Within DFT-HSE06, C11b Cr2Al (space group I4/mmm) (+1.5% uniaxial strain along [001]) is found to have a calculated bandgap energy of 0.00 eV.

Within PBEsol0, CdZnSeTe (space group No. 160) is found to have a calculated bandgap energy of 1.43 eV.

Within BEEF-vdW, C₁₂H₁₂Br₂Cl₂CuN₂ (space group No. 2) is found to have a calculated bandgap energy of 0.78 eV.

Within HSE12, La₂ZrN₂Se₂ (space group No. 139) is found to have a calculated bandgap energy of 1.89 eV.

carbon diselenide (space group No. 205) (at 1 GPa) was studied in evGW0@PBEsol, where its calculated bandgap energy equals 4.03 eV.

Ge₄S₃Te (space group No. 38) was studied in DFT-HSE06, where its calculated bandgap energy equals 0.48 eV.

An isolated sheet of Sn₂SeTe was studied in HSE12, where its calculated bandgap energy equals 0.79 eV.

Within DSH, Na₄SeO₅ (space group No. 79) is found to have a calculated bandgap energy of 6.01 eV.

YCo₂As₂ (space group No. 139) was studied in DFT (LDA), where its calculated bandgap energy equals 0.00 eV.

Within HSE12s, AlGaNb₂O₈ (space group No. 8) is found to have a calculated bandgap energy of 5.26 eV.

yttrium scandate (space group No. 31) was studied in evGW@r²SCAN, where its calculated bandgap energy equals 4.41 eV. Measurements on YScO3 (phase not stated) find a band gap of 5.8 eV (film, co-sputtered on Ge).

CaCu₂O₃ (space group No. 59) ((001) plane strained biaxially by +1%, remaining dimensions unchanged) was studied in DFT-HSE06, where its calculated bandgap energy equals 0.00 eV.

Within HSEsol, Ga5H9 (space group I4mm) (at 1 GPa) is found to have a calculated bandgap energy of 2.97 eV.

SrCuSi (space group No. 194) was studied in DFT-HSE06, where its calculated bandgap energy equals 0.00 eV.

RaAgSH (space group No. 129) was studied in TASK, where its calculated bandgap energy equals 2.57 eV.

indium sulfide (space group No. 9) (-1.5% uniaxial strain parallel to [010]) was studied in DFT-HSE06, where its calculated bandgap energy equals 2.73 eV. Experimentally, unstrained In2S3 (I41/amd) has a band gap of 2.12 eV (powder, optical characterisation).

MoTlO₄ (space group No. 65) was studied in DFT-HSE06 (remark: doubtful), where its calculated bandgap energy equals 1.10 eV.

AgBi₂F₈ (space group No. 12) (at 5 GPa) was studied in DFT-PBEsol, where its calculated bandgap energy equals 0.00 eV.

Cu2TiTe3 (space group P21/m) was studied in HSE06+D3(BJ), where its calculated bandgap energy equals 0.37 eV.

Li₂MoTe₄ (space group No. 121) was studied in SCAN, where its calculated bandgap energy equals 0.29 eV.

Within DFT-r2SCAN, NaIn3P2Te2 (space group P-4m2) (on the lattice of AgIn3P2Te2) is found to have a calculated bandgap energy of 1.09 eV.

Within DFT-HSE06, SrO2 (space group I4/mmm) (+2% uniaxial strain along [100]) is found to have a calculated bandgap energy of 4.49 eV.

Within DFT-PBEsol, Ga₅AsSb₄ (space group No. 82) (+1.5% equibiaxial strain in (110)) is found to have a calculated bandgap energy of 0.00 eV. In experiments on unstrained GaAs0.2Sb0.8 (alloy, F-43m), the band gap is 0.68 eV (polycrystal, 300 K, optical).

Within DFT (LDA), Cs2TcF6 (space group P-3m1) (+2.25% shear strain between [1-100] and [0001]) is found to have a calculated bandgap energy of 0.00 eV.